formula, symmetry, theory, remark, formation energy [eV atom⁻¹], experimental value
trigonal Al₂CuRh₂, #156, MS-PBEl, -, -0.54, -
orthorhombic CuBa₂, #38, hybrid DFT (HSE06), doubtful: it includes the strain energy of another functional's geometry, 0.06, -
SrZn2As2, P-3m1, DFT-PBEsol, -, -0.65, -
hexagonal CuSn, #191, DFT (r2SCAN), -, 0.12, -
monoclinic Cd₆TeS₅, #8, rVV10, -, -0.53, -
tetragonal Ru₂WMg, #123, PET-OMat-S (machine-learned potential), -, -0.10, -
trigonal Sn₂S₃Te, #156, RPA@r2SCAN, doubtful: it includes the strain energy of another functional's geometry, -0.38, -
tetragonal tungsten trisulfide, #130, rVV10, -, -0.43, -
tetragonal zinc silicon nitride, #122, DFT (r2SCAN), -, -1.00, -
trigonal SnPtO, #156, r2SCAN+rVV10, -, -0.59, -
tetragonal GaNi₂Ti, #123, MS0, doubtful: it includes the strain energy of another functional's geometry, -0.46, "GaNi2Ti (Fm-3m): formation enthalpy -170 kJ/mol (298 K, direct reaction calorimetry)"
tetragonal LiAg₂AsTe₄, #82, hybrid DFT (HSE06), -, -0.24, -
trigonal SrLi₂O₂, #164, PBEsol+D3, -, -2.41, -
monoclinic B₂S₂O₉, #5, DFT-PBEsol, doubtful: it includes the strain energy of another functional's geometry, -1.71, -
orthorhombic Cd₄SSe₂Te, #65, DFT-PBEsol, -, -0.42, -
LaPt3Cu2, P6/mmm, DFT (r2SCAN), -, -0.75, -
tetragonal Nb₄Si₃GeSe₄, #121, optPBE-vdW, -, -0.58, -
InGaS2, Ima2, DFT (r2SCAN), -, -0.68, -
tetragonal Mg₂SiS₄, #121, DFT (r2SCAN), -, -1.30, -
Pb5Sn3Se8, R-3m, r2SCAN+rVV10, doubtful: it includes the strain energy of another functional's geometry, -0.58, -
cubic GaPd₂Mg, #225, hybrid DFT (HSE06), doubtful: it includes the strain energy of another functional's geometry, -0.87, -
PtBr2ClI, C2/m, rev-vdW-DF2, -, -0.53, -
orthorhombic Zn₃CdTe₂Se₂, #25, DFT (r2SCAN), -, -0.67, -
trigonal Zn₂Ti, #164, optB86b-vdW, -, -0.14, -
trigonal InHgCsCl₆, #149, MS-B86bl, -, -1.11, -
VMoF6, R-3, AM05, doubtful: it includes the strain energy of another functional's geometry, -2.42, -
Rb2Cd2F4BrCl, I4mm, DFT (r2SCAN), -, -2.32, -
PbSn4Te5, R-3m, DFT-PBEsol, -, -0.31, -
rhombohedral AlZn₃Ni₃, #166, vdW-DF-C09, -, -0.32, -
rhombohedral LuCsSSe, #160, PET-OMAD-S (machine-learned potential), -, -1.64, -
cubic Cd₂Ir, #225, DFT-PBEsol, -, 0.36, -
Ti4CuGa, I422, DFT-PBEsol, -, -0.17, -